Calculated properties

crystal & symmetry & case & theory & remark & result & experiment \\
\hline
tetragonal ZnGeP$_{2}$ & I$\bar{4}$2d & lattice parameters set to SnGeP$_{2}$ values & GGA-PBE & - & electronic density of states near the Fermi level (within about 0.2 eV) 0.166 states/eV per atom & - \\
rhombohedral AlGa$_{2}$InO$_{6}$ & R3 & -3% [11$\bar{2}$0] uniaxial strain, lateral dimensions fixed & GGA-PBEsol & doubtful & harmonic mean of the directional hole effective masses 1.477 m0 & - \\
PtTe2 & P-3m1 & -1.5% biaxial strain in the (10-10) plane, other dimensions held & GGA-PBE & - & electronic density of states near the Fermi level (within about 0.2 eV) 0.419 states/eV per atom; avg. Fermi velocity v$_{F}$ 5.516 10⁵ m/s; elastic strain energy 4.476 meV per atom; direction-averaged in-plane stress σ$_{ip}$ (positive for tension) -1.848 GPa & - \\
trigonal ZnMgO$_{2}$ & P3m1 & -1% (0001) biaxial strain & GGA-PBE & - & lowest optical-branch frequency at the BZ center (negative for an imaginary mode) 127.1 1/cm; ⟨ε$_{∞}$⟩ 3.742 & - \\
trigonal SnSi$_{3}$O$_{8}$ & P3 & - & r²SCAN & doubtful & harmonic mean of the directional hole effective masses 2.408 m0 & - \\
TiC & P63/mmc & +2% biaxial strain in the (10-10) plane, other dimensions held & GGA-PBEsol & - & electronic density of states near the Fermi level (within about 0.2 eV) 0.125 states/eV per atom; direction-averaged in-plane stress σ$_{ip}$ (positive for tension) 9.074 GPa & - \\
trigonal Hf$_{2}$TiCN$_{2}$ & P$\bar{3}$m1 & - & GGA-PBEsol & - & ρ × λ parallel to the c axis 11.61 10⁻¹⁶ Ω m² & - \\
rhombohedral NiCoSi$_{4}$ & R$\bar{3}$m & +3% [0001] uniaxial strain & GGA-PBEsol & - & mean atomic volume 12.8 Å³/atom & - \\
orthorhombic Sn$_{7}$Ni$_{2}$Nd$_{3}$ & Cmmm & - & GGA-PBE & - & lattice parameter a 4.623 Å; lattice parameter b 27.58 Å; unit cell dimension c 4.586 Å & - \\
orthorhombic SnO & Pmn2$_{1}$ & - & PBE+D3(BJ) & - & Hill shear modulus 12.95 GPa; Hill Young's modulus E$_{H}$ 31.92 GPa; total-energy difference E − E_P4/nmm 84.55 meV per atom & - \\
Hf2ZrGeO8 & C222 & - & GGA-PBEsol & - & formation energy per atom -3.09 eV atom⁻¹ & - \\
Al3P2As & P3m1 & - & GGA-PBE & - & polycrystalline transverse sound velocity 4.002 km/s; Debye characteristic temperature from elastic data 474.2 K & - \\
GaAlAsSb & P3m1 & - & GGA-PBEsol & doubtful: the gap is so narrow that the bands may be inverted & electron effective mass 0.11 m0 & - \\
beta-GeTe & - & - & GGA-PBE & - & bulk modulus B$_{0}$ 49 GPa & GeTe (R3m): bulk modulus = 49.9 GPa \\
tetragonal NiNaKF$_{4}$ & I4mm & - & GGA-PBEsol & - & formation energy per atom -2.28 eV atom⁻¹ & - \\
trigonal Cd$_{3}$S$_{2}$Se & P3m1 & - & GGA-PBEsol & doubtful & ⟨ε$_{∞}$⟩ 7.311; direction-averaged n(0) 2.704 & - \\
ScPb2TaO6 & Amm2 & - & GGA-PBE & - & lowest optical-branch frequency at the BZ center (negative for an imaginary mode) 43.75 1/cm & - \\
cubic SnAgCo$_{2}$ & Fm$\bar{3}$m & - & GGA-PBEsol & not the ground state & calculated band-gap energy 0.00 eV & - \\
rhombohedral NiCoSi$_{2}$Sb$_{2}$ & R3m & - & LDA & - & electronic density of states near the Fermi level (within about 0.2 eV) 0.458 states/eV per atom & - \\
Sc3Ga2N5 & R-3m & - & GGA-PBE & - & mass density 5.282 g/cc; mean nearest-neighbor separation 2.201 Å; lattice parameter a 3.153 Å; unit cell dimension c 37.71 Å; Ga-site bond length averaged over the 6 nearest neighbours 2.180 Å & - \\
orthorhombic CuFeLa$_{4}$O$_{8}$ & Cmmm & +0.8% (010) biaxial strain & GGA-PBEsol & - & largest on-site spin moment 2.674 μB; elastic strain energy 1.604 meV per atom; direction-averaged in-plane stress σ$_{ip}$ (positive for tension) 2.456 GPa & - \\
hexagonal BiInPd$_{4}$ & P$\bar{6}$m2 & - & GGA-PBEsol & - & calculated band-gap energy 0.00 eV & - \\
orthorhombic Zn$_{3}$MgS$_{4}$ & Pmm2 & +2% (001) biaxial strain & GGA-PBE & - & d$_{max}$ from Zn to its first coordination shell 2.386 Å; out-of-plane strain normal to (001) -2.503 % & - \\
rhombohedral LaNaSeTe & R3m & - & PET-MAD-S 1.6 (machine-learned potential) & without LO-TO splitting & highest-frequency Γ mode without LO–TO splitting 163 1/cm & - \\
monoclinic NaSbBr$_{2}$Cl$_{2}$ & Pm & +1% (100) biaxial strain & PBE0@PBE & - & calculated minimum vertical band gap 3.653 eV & - \\
scheelite-type VYO$_{4}$ & - & - & RPBE & - & calculated band-gap energy 2.77 eV & VYO4 (I41/amd): band gap = 3.5 eV (host of activated phosphor) \\
L12 Fe$_{3}$Pt & Pm$\bar{3}$m & - & GGA-PBE & - & mass density 11.56 g/cc; mean nearest-neighbor separation 2.641 Å; lattice parameter a 3.735 Å; Fe-site bond length averaged over the 12 nearest neighbours 2.641 Å & a = 3.75 Å (L1_2) \\
hexagonal GaInY$_{2}$O$_{6}$ & P$\bar{6}$m2 & - & r²SCAN & - & electron effective mass 0.41 m0 & - \\
CuZr & Cm & +1% biaxial strain in the (010) plane & GGA-PBEsol & - & d$_{max}$ from Zr to its first coordination shell 3.365 Å; out-of-plane strain normal to (010) -0.998 % & - \\
orthorhombic GeS & - & (100) biaxial strain, ε$_{∥}$ = +3.6%, ε$_{⊥}$ = 0 & HSE06@PBE & - & calculated band-gap energy 2.01 eV & unstrained GeS (B16, Pnma): band gap = 1.77 eV \\
rosiaite-type SrSb$_{2}$O$_{6}$ & - & -1% [0001] uniaxial strain & GGA-PBEsol & - & calculated band-gap energy 2.88 eV & unstrained SrSb2O6 (P-31m): band gap = 5.0 eV (powder, optical) \\
tetragonal CrTi$_{2}$Hf$_{2}$N$_{5}$ & I4mm & - & PET-OMat-S (machine-learned potential) & - & formation energy per atom -1.51 eV atom⁻¹ & - \\